DFT results

GFN1-xTB (tight binding) predicts that B2PAs in P-4m2 (biaxial ε∥ = -0.75%, (100) plane) has a volume of 12.4 Å³ per atom.
GFN1-xTB (tight binding) predicts that InGa3P3As in R3m (-1% biaxial strain in the (0001) plane) has a volume of 23.1 Å³ per atom.
LDA gives CdPbSSe in P3m1 a volume of 29.6 Å³ per atom.
In the lab, YSi2 (P6/mmm) shows a volume of 17.71 Å³/atom (diffraction). r²SCAN predicts that YSi2 in I4/mmm has a volume of 22.0 Å³ per atom.